DFT results

Formula & Space group & Case & Method & Remark & Result & lab value \\
\hline
Sn2Sb2Te5 & Cm & - & PBEsol+D3(BJ) & - & volume per atom 30 Å3/atom & - \\
LaMnFeSi$_2$ & I$\bar{4}$m2 & - & PBEsol+SOC & - & DOS within ~0.2 eV of E$_F$ 0.555 states/eV per atom; maximum local spin moment 2.900 Bohr magnetons; maximum absolute local orbital moment 0.028 Bohr magnetons & - \\
ilmenite-type MgGeO$_3$ & - & - & rigid-ion Morse (force field) & - & volume per atom 10 Å3/atom & volume = 9.67 Å³/atom (diffraction) \\
monoclinic Al$_{2}$GaInSb$_{4}$ & Cm, #8 & - & r²SCAN & doubtful & static dielectric constant κ 14 & - \\
CaPd$_2$P$_2$ & P4/mmm & - & LDA & - & volume per atom 16 Å3/atom & - \\
wolframite-type MgMoO$_4$ & P2/c & biaxial ε$_∥$ = -1.2%, (001) plane & r²SCAN & without LO-TO splitting & highest-frequency Γ mode without LO–TO splitting 914 1/cm & - \\
CaCdO$_2$ & R$\bar{3}$m & - & LDA & - & electron effective mass 0.30 m0 & - \\
KI2 & R-3m & - & r2SCAN+D3(BJ)-ATM & - & volume per atom 54 Å3/atom & - \\